Calculated properties

## Pb3CdS2Se2 (R3m)
evGW0@r²SCAN results
calculated smallest direct gap: 0.991 eV

## NiCdF6 (R-3), +2% uniaxial strain along [0001], other dimensions held
rMS-RPBEl results
calculated smallest direct gap: 2.101 eV

## Rb2MgIBr3 (Immm), at 4.5 GPa
evGW0@PBEsol results
calculated smallest direct gap: 6.570 eV

## AgCd2AlSe4 (Cm)
GGA-PBEsol results
calculated smallest direct gap: 0.209 eV

## W2Mo2S2Te5Se (Cm)
HSE06+D3 results
calculated smallest direct gap: 1.552 eV

## SrCaTe4 (P4/nbm)
HSE results
calculated smallest direct gap: 1.704 eV
median energy of the optical transitions: 4.589 eV

## Na2MgSnCl6 (R3)
evGW0@r²SCAN results
calculated smallest direct gap: 5.938 eV

## ferroelectric lithium metaniobate (R3c)
DD-r²SCANH results
calculated smallest direct gap: 5.696 eV
measured: smallest direct gap = 3.8 eV (single crystal, optical absorption)

## Zn2SnPbW2O12 (P-3)
M11 results
calculated smallest direct gap: 8.090 eV

## C5H13Cl3N2Zn (P21)
DD-PBE0 results
calculated smallest direct gap: 8.749 eV

## CaSb2O4 (I4/mmm), on the lattice of CaIn2O4
HSE results
calculated smallest direct gap: 2.416 eV

## YSc4GaN6 (P3m1), on the lattice of YSc4InN6
GW (G0W0@HSE06) results
calculated smallest direct gap: 2.355 eV

## AgCuSO4 (I-4)
SCAN results
calculated smallest direct gap: 0.819 eV

## Sr5PbTe6 (P-31m)
r²SCAN results
calculated smallest direct gap: 2.725 eV

## Ti2PtNiSi2 (R3m), +2.4% uniaxial strain along [11-20]
HSE12s results
calculated smallest direct gap: 1.576 eV

## kawazulite (Bi2Te2Se), +4.5% uniaxial strain along [11-20], other dimensions held
TM results
calculated smallest direct gap: 0.255 eV
measured: unstrained Bi2Te2Se (kawazulite, rhombohedral tetradymite-type, R-3m): band gap = 0.3 eV (single crystal, 295 K, infrared reflectance with Kramers-Kronig analysis)

## MgCd2HgS4 (P3m1), on the lattice of MgCd2HgSe4
PBE0 results
calculated smallest direct gap: 2.129 eV

## BaSP2O8 (C2/m)
r²SCANh results
calculated smallest direct gap: 3.844 eV

## MgScNO (Pbcm)
HSE results
calculated smallest direct gap: 2.765 eV

## NaSrSbCl6 (P312), on the lattice of NaCaSbCl6
GGA-PBEsol results
calculated smallest direct gap: 3.359 eV

## Cd5ZnSe3Te3 (P3m1)
HSE results
calculated smallest direct gap: 1.130 eV

## C4O2S4 (P21/c)
HISS results
calculated smallest direct gap: 3.945 eV
hole mass (harmonic mean over directions): 3.984 m_e

## KTlZn2As2 (P-3m1)
HSE results
calculated smallest direct gap: 1.311 eV

## Ca2HfTiO6 (I4/m), +2.4% uniaxial strain along [100]
GW (G0W0@r²SCAN) results
calculated smallest direct gap: 4.777 eV

## Hg3CdS4 (Amm2)
HSE results
calculated smallest direct gap: 0.810 eV

## Ta3NbO10 (Cm)
GW (G0W0@r²SCAN) results
calculated smallest direct gap: 3.264 eV

## Mg3Cd2HgTe6 (Cm), +3% uniaxial strain along [100], other dimensions held
M06-SX results
calculated smallest direct gap: 1.808 eV

## MgAl10O16 (R3m), +0.8% uniaxial strain along [1-100]
GW (G0W0@r²SCAN) results
calculated smallest direct gap: 7.675 eV

## HfZrMo4O16 (Pm)
CAM-B3LYP results
calculated smallest direct gap: 8.084 eV

## BaBi2In2O7 (R32)
ωB97X results
calculated smallest direct gap: 8.999 eV

## rorisite (CaFCl), +2.4% biaxial strain in the (001) plane
TPSS results
calculated smallest direct gap: 5.979 eV

## Sr3ZnO4 (Amm2)
GGA-PBEsol results
calculated smallest direct gap: 1.854 eV